[SevenNet-l3i5 (machine-learned potential)] CaCoRuSiGe in P4mm, 2/2 superlattice: volume per atom = 17 Å³/atom
[PBEsol] Ta-Rh compound TaRh in P4/mmm: volume per atom = 15 Å³/atom
[HSE06] Mg2SeS in Pca21, 2 + 2 superlattice: volume per atom = 24 Å³/atom
[MACE-MPA-0 (machine-learned potential)] yttrium lutetium tantalum nitride YLuTa2N4 in P-6m2, 2/2 superlattice: volume per atom = 12 Å³/atom
[r2SCAN] Ta-Pd-Pt-Ni compound TaPdPtNi in P4/nmm, 1/1 superlattice: volume per atom = 14 Å³/atom
[BEEF-vdW] 3R-MoS2: volume per atom = 19 Å³/atom; vs expt.: volume = 17.68 Å³/atom (diffraction)
[LDA+SOC] LaPt4 in I4/mmm: volume per atom = 18 Å³/atom
[r2SCAN] Sc-Ru-Cu-Ga compound Sc4RuCu2Ga in R-3m: volume per atom = 17 Å³/atom
[PET-OMAD-S (machine-learned potential)] PtSi2 in Fm-3m: volume per atom = 16 Å³/atom
[PET-OMat-S (machine-learned potential)] Sc2GeTe in R-3m: volume per atom = 24 Å³/atom
[HSE12s] calcium iridium platinum germanide CaIrPtGe2 in P4/nmm: volume per atom = 18 Å³/atom
[r2SCAN] indium antimonide InSb2 in P6/mmm: volume per atom = 28 Å³/atom
[MS2] CuInSeS in Pmm2, 1/1 superlattice: volume per atom = 23 Å³/atom
[r2SCAN] AgLaPdPtAl2 in P2/m, 1/1 superlattice: volume per atom = 19 Å³/atom
[PET-MAD-S 1.6 (machine-learned potential)] titanium germanide Ti3Ge in Pm-3n: volume per atom = 16 Å³/atom
[PBEsol] Y-Co-Ru-Ni compound Y2Co3Ru3Ni4 in P6/mmm, 2/2 superlattice: volume per atom = 14 Å³/atom
[PBEsol] cesium potassium niobium nitride CsKNb2N4 in F-43m: volume per atom = 21 Å³/atom
[MACE-MPA-0 (machine-learned potential)] YNi2SiGe in P4/nmm, 1/1 superlattice: volume per atom = 16 Å³/atom
[EAM (force field)] isoferroplatinum (FePt3) (remark: not the ground state): volume per atom = 14 Å³/atom; vs expt.: volume = 14.42 Å³/atom (diffraction)
[MACE-MPA-0 (machine-learned potential)] Sr6SnSiO2 in P4/mmm, 2/2 superlattice: volume per atom = 27 Å³/atom
[SevenNet-l3i5 (machine-learned potential)] Nb-In compound Nb3In in Pm-3n: volume per atom = 19 Å³/atom; vs expt.: volume = 18.64 Å³/atom (diffraction)
[LDA] zirconium tin sulfide ZrSnS4 in C2/m: volume per atom = 21 Å³/atom
[HSE06] scandium tantalum niobium nitride Sc2TaNbN4 in R3m, 2/2 superlattice: volume per atom = 11 Å³/atom
[MACE-MPA-0 (machine-learned potential)] Pb3SnS2Te2 in Cm: volume per atom = 31 Å³/atom